Simulation summary

Within optB88-vdW, N$_\text{Se}$ (3-fold site) in LaRh$_6$Se$_8$ (R$\bar{3}$) (1/16 substitution) is found to have a density of states within about 0.4 eV of the Fermi level of 0.491 states/eV per atom.
Within DFT (LDA), Na$_\text{In}$ in rocksalt indium(II) selenide (1/16 substitution) is found to have a density of states within about 0.4 eV of the Fermi level of 0.414 states/eV per atom.
Within optPBE-vdW, a neutral Cu vacancy (site 5 of 5) in LaCu10In (Pmmm) (24-atom cell) is found to have a density of states within about 0.4 eV of the Fermi level of 0.418 states/eV per atom.
Within DFT-PBEsol, Lu$_3$Sc$_3$Ru$_4$Al$_2$ (I4/mmm) is found to have a density of states within about 0.4 eV of the Fermi level of 0.519 states/eV per atom and an energy of mixing from Sc3Ru2Al and Lu3Ru2Al in the P4/mmm structure of 12.34 meV/atom.
Sn$_\text{i}$[0] in Rh$_4$Sn$_3$Sb (Pm) (32 atoms/cell) was studied in DFT-r2SCAN (remark: doubtful: a label or description may not fit the structure that was computed), where its density of states within about 0.4 eV of the Fermi level equals 0.391 states/eV per atom.
Br$_\text{Se}$ (site 1 of 3) in Pt$_2$SSe$_3$ (P3m1) (Br doping level: 16.7%) was studied in SCAN, where its density of states within about 0.4 eV of the Fermi level equals 0.319 states/eV per atom.
Within DFT-HSE06, Cu$_\text{i}$[0] in GaAl$_2$N$_2$As (P1) (24 atoms/cell) is found to have a density of states within about 0.4 eV of the Fermi level of 0.092 states/eV per atom.
V$_\text{Ga}$[0] (site 2 of 3) in Ir$_6$CoGa$_5$ (Immm) (24 atoms/cell) was studied in DFT-HSE06, where its density of states within about 0.4 eV of the Fermi level equals 0.195 states/eV per atom, its spin polarisation near the Fermi level equals 11.36 %, its net spin moment of the cell equals 4.969 μB and its largest spin moment on one atom equals 2.313 μB.
A neutral Al vacancy in Ta2CoAl3 (P63/mmc) (36-atom cell) was studied in DFT-PBEsol, where its density of states within about 0.4 eV of the Fermi level equals 0.769 states/eV per atom.
Cd$_\text{Bi}$ in MgCu$_4$Bi (F$\bar{4}$3m) (1/4 substitution) was studied in DFT-HSE06, where its density of states within about 0.4 eV of the Fermi level equals 0.177 states/eV per atom.
Within DFT-r2SCAN, F$_\text{O}$ in Ti$_6$NO (R$\bar{3}$) (1/4 substitution) is found to have a density of states within about 0.4 eV of the Fermi level of 0.643 states/eV per atom.
In substituting for Ti in β-Ti3Au (Pm-3n) (1 in 24) was studied in HSE12s, where its density of states within about 0.4 eV of the Fermi level equals 0.711 states/eV per atom.
Within r²SCAN+rVV10, In$_\text{Cr}$ in Ba$_2$ZrCrO$_6$ (Fm$\bar{3}$m) (1/4 substitution) is found to have a density of states within about 0.4 eV of the Fermi level of 0.178 states/eV per atom, a spin polarisation near the Fermi level of 95.76 %, a net spin moment of the cell of 5 μB and a largest spin moment on one atom of 1.583 μB.
A neutral Al vacancy (9-fold site) in RhAl5 (I4/mcm) (48-atom cell) was studied in DFT-PBEsol, where its density of states within about 0.4 eV of the Fermi level equals 0.345 states/eV per atom.
YTiVIr2 (F222) was studied in WC, where its density of states within about 0.4 eV of the Fermi level equals 0.774 states/eV per atom.
B$_\text{i}$[0] in RhZn$_{15}$ (P312) (48 atoms/cell) was studied in DFT-r2SCAN, where its density of states within about 0.4 eV of the Fermi level equals 0.207 states/eV per atom.
Within HISS, FeB (P-6m2) is found to have a density of states within about 0.4 eV of the Fermi level of 0.259 states/eV per atom.
Sc$_\text{Ag}$ in L12 Pt$_3$Ag (1/8 substitution) was studied in DFT-HSE06, where its density of states within about 0.4 eV of the Fermi level equals 0.631 states/eV per atom.
Within r²SCAN-L, La$_\text{Sr}$ in Sr$_2$WAgO$_6$ (C2/m) (1/6 substitution) is found to have a density of states within about 0.4 eV of the Fermi level of 0.213 states/eV per atom.
Within mBEEF, Cd$_\text{In}$ in Mg$_6$PtIn$_2$ (P31m) (1/12 substitution) is found to have a density of states within about 0.4 eV of the Fermi level of 0.349 states/eV per atom.
V$_\text{Si}$[0] (site 2 of 4) in Si$_2$CGe (Pmc2$_1$) (32 atoms/cell) was studied in GAM, where its density of states within about 0.4 eV of the Fermi level equals 0.151 states/eV per atom.
η-trimanganese dinitride was studied in DFT-PBEsol (remark: not the ground state), where its density of states within about 0.4 eV of the Fermi level equals 0.748 states/eV per atom, its spin polarisation near the Fermi level equals -17.75 % and its largest spin moment on one atom equals 2.446 μB. Experimentally, it has an ordered moment of 3.4 μB (for Mn, 11 K, neutron powder diffraction).
Neutral vanadium on the manganese site in V$_2$MoMn (P4/mmm) (32 atoms/cell) was studied in HSEsol, where its density of states within about 0.4 eV of the Fermi level equals 0.489 states/eV per atom.
Within DFT (LDA), Bi$_\text{Hf}$ in Hf$_2$Zr$_5$NbN$_8$ (P2/m) (1/4 substitution) is found to have a density of states within about 0.4 eV of the Fermi level of 0.305 states/eV per atom.